Computed values

## Sc2GaN3 [P-3m1]
DFT (PBEsol) results
V/N: 10.6 Å³ per atom

## RuNi3CuAl5 [P4mm]
rev-vdW-DF2 results
V/N: 12.6 Å³ per atom

## scandium orthoaluminate (ScAlO3) [R32]
rigid-ion Morse (force field) results
V/N: 10.1 Å³ per atom
measured: ScAlO3 (Pnma): volume = 9.30 Å³/atom (283 K, diffraction)

## cuprite (red copper oxide), (111) biaxial strain, ε = -1.2%
PET-OMAD-S (machine-learned potential) results
V/N: 12.6 Å³ per atom
measured: unstrained Cu2O (Pn-3m): volume = 12.97 Å³/atom (diffraction)

## Hf4PdCd [C2/m]
DFT (PBE) results
V/N: 20.8 Å³ per atom

## Fe2PtPd [Pmmm]
DFT (PBEsol) results
V/N: 13.3 Å³ per atom

## Ge2SbGaTe5 [P3m1]
rev-vdW-DF2 results
V/N: 28.3 Å³ per atom

## MoSTe [R3m], (0001) biaxial strain, ε = -0.8%
DFT-LDA results
V/N: 19.8 Å³ per atom

## SrHfO3 [P4/mbm]
DFT (PBEsol) results
V/N: 13.5 Å³ per atom

## gallium mononitride (GaN) [R-3m]
MACE-MPA-0 (machine-learned potential) results
V/N: 12.5 Å³ per atom
measured: GaN (P63mc): volume = 11.52 Å³/atom (diffraction)

## GaAl3S6 [R3], (0001) biaxial strain, ε = -0.8%
DFT (PBE) results
V/N: 17.6 Å³ per atom

## FePtGeSi [P21]
PET-OMat-S (machine-learned potential) results
V/N: 13.8 Å³ per atom

## C15 TaV2, +0.8% [111] uniaxial strain
DFT (PBEsol) results
V/N: 14.6 Å³ per atom
measured: unstrained TaV2 (Fd-3m): volume = 15.29 Å³/atom (diffraction)

## HgZnS2 [P3m1], pressure: 2 GPa
DFT (PBEsol) results
V/N: 21.6 Å³ per atom

## Ga3AlP2As2 [Cm]
r2SCAN+D3(BJ) results
V/N: 21.4 Å³ per atom

## Co2ZrWO8 [Amm2]
PET-OMat-S (machine-learned potential) results
remark: not the ground state
V/N: 13.7 Å³ per atom